Computed values

| crystal | space group | case | method | remark | mean atomic volume [Å^3/atom] | experimental value |
|---|---|---|---|---|---|---|
| trigonal N4 Sc2 Sn3 | P-3m1 | - | DFT (r2SCAN) | - | 14.7 | - |
| orthorhombic Ba1 Cu1 La1 S2 Se1 | Cmcm | - | PET-OMat-S (machine-learned potential) | - | 27.0 | - |
| UHg2 | P6/mmm | +2.4% biaxial strain in the (0001) plane | DFT (r2SCAN) | - | 23.9 | unstrained UHg2 (P6/mmm): volume = 23.00 Å³/atom (diffraction) |
| InGa3PAs3 | P3m1 | - | GFN1-xTB (tight binding) | - | 23.9 | - |
| MnAg5 | Cmmm | - | HISS | - | 17.8 | - |
| orthorhombic Ti3Sn | - | at 4 GPa | DFT (LDA) | - | 16.4 | - |
| PdCu | R-3m | - | DFT-PBEsol | - | 13.1 | PdCu (Pm-3m): volume = 13.34 Å³/atom (diffraction) |
| rhombohedral Co1 Ni1 Pt2 Sc4 | R-3m | at 8 GPa | DFT (r2SCAN) | - | 15.8 | - |
| ZrV5Cr2 | I4/mmm | - | DFT (r2SCAN) | - | 13.7 | - |
| cubic Cu3 Li1 | Pm-3m | - | r²SCAN-L | - | 11.8 | - |
| tetragonal N3 Ti2 Y1 | I4/mmm | - | DFT-PBEsol | - | 11.0 | - |
| orthorhombic Ag1 In4 Ni7 | Imm2 | at 7.5 GPa | DFT-PBEsol | - | 13.5 | - |
| cubic Hf3 Ir1 | Pm-3n | - | SOGGA | - | 18.5 | - |
| orthorhombic Au5 Ta1 | Cmmm | - | DFT (r2SCAN) | - | 17.6 | - |
| rhombohedral F6 Na1 Rh1 | R-3 | +0.5% biaxial strain in the (0001) plane | DFT-PBEsol | doubtful: the cell may not be fully relaxed | 14.8 | - |
| Mo | Fm-3m | - | DFT-PBEsol | - | 15.5 | Mo (Im-3m): volume = 15.59 Å³/atom (diffraction) |